Q: What does r2SCAN+SOC give for Mo$_{3}$WN$_{4}$ (P-3m1, no. 164)?
A: The formation energy is -0.42 eV per atom.

Q: What does MS1 give for lutetium orthoaluminate (R32, no. 155)?
A: The theoretical energy gap is 4.69 eV.

Q: What does PET-MAD-S 1.6 (machine-learned potential) give for ZnCd$_{2}$BeTe$_{4}$ (I-4, no. 82)?
A: The frequency of the lowest Γ-point optical mode (negative values denote imaginary frequencies) is 47.85 cm⁻¹, the κ$_{l}$,avg (300 K) is 6.112 W/(m·K), the κ$_{L}$ perpendicular to c at 300 K is 6.418 W/(m·K), the lattice thermal conductivity parallel to c (300 K) is 5.497 W/(m·K) and the mean κ$_{lat}$ of the monoisotopic crystal at T = 300 K is 6.273 W/(m·K).

Task: estimate the DFT-r2SCAN result for CsRbSe (P4/nmm, no. 129).
Answer: formation energy -1.19 eV per atom

Task: estimate the BEEF-vdW result for platinum ditelluride (Pnnm, no. 58).
Answer: frequency of the lowest Γ-point optical mode (negative values denote imaginary frequencies) 26.83 cm⁻¹

Q: What does DFT-HSE06 give for Ge3Si2C (P3m1)?
A: The Debye temperature derived from elastic moduli is 490.2 K.

Q: What does DFT-HSE06 give for BaCu4As2 (Cmmm) (+2.4% biaxial strain in the (100) plane)?
A: The theoretical energy gap is 0.00 eV.

Q: What does DFT-PBEsol give for SnAgBa (P-6m2, no. 187) (remark: without LO-TO splitting)?
A: The highest phonon wavenumber at q = 0 (without LO–TO splitting) is 133 cm⁻¹.

Task: estimate the DFT-r2SCAN result for Nb$_{2}$Li$_{2}$Se$_{3}$S (P3m1, no. 156).
Answer: reciprocal of the direction-averaged inverse hole effective mass 0.622 m0

Task: estimate the PET-MAD-S 1.6 (machine-learned potential) result for α-tungsten diphosphide (+3% [100] uniaxial strain).
Answer: frequency of the lowest Γ-point optical mode (negative values denote imaginary frequencies) 130.8 cm⁻¹

Q: What does BLYP give for GaAlSc$_{2}$N$_{4}$ (C2/m, no. 12) (+2.4% isotropic strain within the (001) plane)?
A: The E(ε) − E(0) is 8.268 meV/atom and the average of the two in-plane principal stresses (tension taken as positive) is 4.690 GPa.

Task: estimate the DFT-PBEsol result for Al$_{4}$Pt$_{4}$RhIr (C2/m, no. 12).
Answer: mean atomic volume 15.0 A^3/atom

Task: estimate the DD-r2SCANH result for wurtzite zinc telluride (P6$_{3}$mc, no. 186) (+1.2% isotropic strain within the (10-10) plane).
Answer: theoretical energy gap 2.41 eV
When ZnTe (P63mc) is measured, the band gap is 2.3 eV (nanostructure, micro-photoluminescence of single nanowires at room temperature).

Task: estimate the DFT-r2SCAN result for Sc$_{3}$Si (Pm-3m, no. 221) (same cell size and shape as Sc$_{3}$Ga).
Answer: density of states N(E) averaged over approximately E$_{F}$ ± 0.2 eV 1.837 states/eV per atom, Fermi velocity averaged over the Fermi surface 2.163 10⁵ m/s, free-carrier plasma energy averaged over all directions 4.002 eV and mean ρ$_{0}$ × λ over crystal directions 8.969 10⁻¹⁶ Ω m²

Q: What does DFT-PBEsol give for Al$_{2}$RuTi (F-43m, no. 216)?
A: The formation energy is -0.56 eV per atom.

Task: estimate the DFT-HSE06 result for zinc(II) sulfide (P6$_{3}$mc, no. 186) (at a pressure of 5 GPa).
Answer: theoretical energy gap 3.68 eV
In the lab, ZnS (cubic, F-43m) at ambient pressure shows a band gap of 3.8 eV (single crystal).

Q: What does DFT-PBEsol give for L12 SnPt$_{3}$ (+2% biaxial strain parallel to (001), zero out-of-plane strain)?
A: The frequency of the lowest Γ-point optical mode (negative values denote imaginary frequencies) is 73.99 cm⁻¹.

Q: What does PET-OMat-S (machine-learned potential) give for Pt$_{7}$PdSi$_{4}$ (I-42m, no. 121)?
A: The frequency of the lowest Γ-point optical mode (negative values denote imaginary frequencies) is 78.52 cm⁻¹.

Q: What does AM05 give for Nb$_{2}$HfSc$_{3}$P$_{6}$ (C2/m, no. 12)?
A: The density of states N(E) averaged over approximately E$_{F}$ ± 0.4 eV is 0.404 states/eV per atom.

Task: estimate the GFN1-xTB (tight binding) result for In$_{3}$P$_{2}$As (P-4m2, no. 115).
Answer: arithmetic mean of the Voigt and Reuss shear moduli 19.48 GPa, modulus of elasticity (Hill average) 52.93 GPa, elastic constant C$_{11}$ 93.14 GPa, elastic constant C$_{12}$ 41.09 GPa, elastic constant C$_{13}$ 53.15 GPa and elastic constant C$_{33}$ 81.64 GPa

Task: estimate the r2SCAN+D3(BJ)-ATM result for Ca2MgS3 (Immm).
Answer: theoretical energy gap 3.06 eV

Q: What does DFT-PBEsol give for Ba3Ga2WO9 (P-3m1)?
A: The theoretical energy gap is 2.55 eV.

Q: What does WC give for Cs2BaH4 (I4/mmm)?
A: The reciprocal of the direction-averaged inverse hole effective mass is 0.960 m0, the arithmetic mean of the Voigt and Reuss shear moduli is 7.87 GPa, the modulus of elasticity (Hill average) is 20.04 GPa, the elastic constant C$_{11}$ is 36.21 GPa and the elastic constant C$_{12}$ is 2.60 GPa.

Task: estimate the DFT-r2SCAN result for AgCuIn2Se4 (I-4) (at 4 GPa).
Answer: frequency of the lowest Γ-point optical mode (negative values denote imaginary frequencies) 27.14 cm⁻¹